Simulation summary

We ran DFT (PBEsol) on ordered Zr0.5Ti0.5O2 (space group P2/c) and found that its heat of formation is -3.31 eV atom⁻¹. As measured, ZrTiO4 (orthorhombic alpha-PbO2 type, disordered, Pbcn) has a formation enthalpy of -2015 kJ/mol (powder, 298 K, oxide-melt solution calorimetry with tabulated oxide enthalpies). We ran SevenNet-0 (machine-learned potential) on KNO3 (potassium nitrate) (space group R3m) and found that its heat of formation is -1.06 eV atom⁻¹. In the lab, KNO3 (Pnma) shows a formation enthalpy of -493 kJ/mol (298 K). When TiNi2AuZn2 (space group P4mm) is calculated with r2SCAN+rVV10 (remark: doubtful: it includes the strain energy of another functional's geometry), the heat of formation is -0.28 eV atom⁻¹. When Pb2SnGeCl8 (space group P2/m) is calculated with DFT (PBEsol), the heat of formation is -1.02 eV atom⁻¹. We ran DFT (PBEsol) on ordered Sn0.5Ge0.5Se0.5Te0.5 (space group R3m) and found that its heat of formation is -0.26 eV atom⁻¹. We ran PBE+D3(BJ) on ordered Mg0.25Zn0.75Te (space group P6_3mc) (remark: doubtful: it includes the strain energy of another functional's geometry) and found that its heat of formation is -0.46 eV atom⁻¹. When GeSi9 (space group R3m) is calculated with PET-OMAD-S (machine-learned potential), the heat of formation is 0.00 eV atom⁻¹. We ran DFT (PBEsol) on B1 In1 P2 (space group R3m) (remark: doubtful: it includes the strain energy of another functional's geometry) and found that its heat of formation is 0.15 eV atom⁻¹. When ilmenite-type lithium metaarsenate is calculated with DFT-LDA, the heat of formation is -1.90 eV atom⁻¹. We ran DFT (PBEsol) on Cu2 Ga1 O4 Sc1 (space group P-3m1) and found that its heat of formation is -1.87 eV atom⁻¹. We ran DFT (PBEsol) on ordered In0.4Al0.6As (space group C2) and found that its heat of formation is -0.34 eV atom⁻¹. We ran MACE-MPA-0 (machine-learned potential) on Ag1 Cd1 (space group P-6m2) and found that its heat of formation is -0.05 eV atom⁻¹. Experiment gives Ag1 Cd1 (Pm-3m) a formation enthalpy of -0.093 eV/atom. We ran DFT (PBEsol) on Ga1 N3 Sc2 (space group I4/mmm) and found that its heat of formation is -1.41 eV atom⁻¹. When ordered Al0.75Ga0.25Te (space group I-42m) is calculated with DFT (PBEsol), the heat of formation is -0.11 eV atom⁻¹. When ordered Cd0.5Hg0.5Te (space group P3m1) is calculated with DFT (PBEsol), the heat of formation is -0.27 eV atom⁻¹. We ran PET-OMat-S (machine-learned potential) on CsRbMg2Br3I3 (space group P-6m2) and found that its heat of formation is -1.56 eV atom⁻¹.